Compound; Symmetry; Case; measured; Method; Remark; Result
geikielite (magnesium titanate); R-3; -; band gap = 3.7 eV (298 K); GW (G0W0@PBE); -; theoretical E_g 5.57 eV
orthorhombic BaCaTi2O6; Amm2; -; -; DFT (PBEsol); -; electron effective mass 0.78 mₑ
tetragonal SrCaCu2O4; P4/mmm; -; -; DFT (PBEsol); -; formation energy -1.83 eV per atom
3R-LiTiS2; R-3m; -; -; r2SCAN meta-GGA; doubtful; magnetic moment per atom 0.23 μB/atom
C; Fd-3m; -; Poisson's ratio = 0.07 (diamond, indenter), Vickers hardness = 100 GPa (diamond, nominal value), longitudinal speed of sound = 18500 m/s (diamond), transverse speed of sound = 12.8 km/s (diamond), Debye temperature = 1860 K (diamond); PBE+D3(BJ); -; "isotropic Poisson ratio (VRH) 0.068; empirically estimated Vickers hardness 80.73 GPa; longitudinal wave velocity of the polycrystalline aggregate 18.06 km/s; transverse elastic wave velocity in the polycrystal 12.30 km/s; θ_D from elastic constants 2242 K"
tetragonal ScCuFe2S4; P4/mmm; -; -; SevenNet-0 (machine-learned potential); -; frequency of the lowest Γ-point optical mode (negative values denote imaginary frequencies) -125.5 cm⁻¹
orthorhombic LiAuO; Fddd; -; -; DFT (PBE); -; mean atomic volume 13.3 Å^3/atom
orthorhombic MnCoPtNi; Imma; -2% biaxial strain in the (001) plane; -; MACE-MPA-0 (machine-learned potential); -; mean atomic volume 12.6 Å^3/atom
aluminum antimonide; -; -; formation enthalpy = -50.4 kJ/mol (zincblende, 298.15 K); DFT (PBE); -; formation energy -0.19 eV per atom
tetragonal SbGaAl2N4; P-42m; -; -; PET-OMAD-S (machine-learned potential); -; frequency of the lowest Γ-point optical mode (negative values denote imaginary frequencies) 59.08 cm⁻¹
layered hexagonal aluminum nitride; P6_3/mmc; at 10 GPa; AlN (P63mc) at ambient pressure: volume = 10.43 Å³/atom (diffraction); PW91; -; mean atomic volume 9.6 Å^3/atom
GaP; R-3m; -0.8% biaxial strain in the (10-10) plane; -; CHGNet 0.3.0 (machine-learned potential); -; "strain energy E_s 0.625 meV/atom; average in-plane stress (σ_xx + σ_yy)/2 (tensile > 0) -0.624 GPa"
yttrium zirconate pyrochlore; -; -; -; r2SCAN meta-GGA; -; electron effective mass 0.75 mₑ
hexagonal AlBN2; P-6m2; -; -; HSE06 hybrid DFT; -; theoretical minimum vertical band gap 4.326 eV
TaPtS4; -; sheet, +4.5% biaxial strain in its plane; -; DFT (PBE); -; "near-Fermi-level density of states (DOS, window half-width ≈ 0.2 eV) 0.530 states/eV per atom; strain energy E_s 36.31 meV/atom; avg. in-plane σ_2D (tension > 0) 3.240 N/m"
tetragonal Sc3AlN4; I4/mmm; -0.5% biaxial strain in the (001) plane; -; r2SCAN meta-GGA; -; mean atomic volume 10.7 Å^3/atom